Simulation summary

Ca₄Ba₂Si₃GeO₁₄ in Pm | DFT (PBEsol) | V/N: 16 Å³ per atom
ZrSiS₄ in I4₁/amd, external pressure of 4 GPa | DFT (r2SCAN) | V/N: 20 Å³ per atom
Mg₆S₂SeTe₃ in P3m1 | DFT (PBEsol) | V/N: 28 Å³ per atom
BaPbSnBiO6 in F-43m | MACE-MPA-0 (machine-learned potential) | V/N: 16 Å³ per atom
Mo₄Ta₃ in I4/mmm | DFT (r2SCAN) | V/N: 17 Å³ per atom
Al₂Pd₅Y in I4/mmm, external pressure of 15 GPa | DFT (PBEsol) | V/N: 14 Å³ per atom
Ti2InN in R3m, -4.5% biaxial strain in the (11-20) plane | DFT (PBEsol) | V/N: 13 Å³ per atom
ordered Al₀.₂₅In₀.₇₅S in Cc | DFT (PBEsol) | V/N: 22 Å³ per atom
PbHgSSe in P3m1 | HSEsol | V/N: 31 Å³ per atom
silicon dioxide in C2/m | DFT (r2SCAN) | V/N: 19 Å³ per atom; vs observed: volume = 19.57 Å³/atom (30 K, diffraction)
Y₃CaLi₂S₆ in C2/m | hybrid DFT (HSE06) | V/N: 21 Å³ per atom
Hf2Ge in I4/mcm, -1.6% biaxial strain in the (110) plane | DFT (r2SCAN) | V/N: 19 Å³ per atom
InAlS2 in C2/m | rev-vdW-DF2 | V/N: 25 Å³ per atom
CoZrSi in Pnma, under biaxial strain of +1.5% in the (100) plane | PET-OMAD-S (machine-learned potential) | V/N: 15 Å³ per atom
AgBaPO₄ in P4̄2c | DFT (r2SCAN) | V/N: 20 Å³ per atom
Pd₃CoY₂ in R3̄m | DFT (r2SCAN) | V/N: 18 Å³ per atom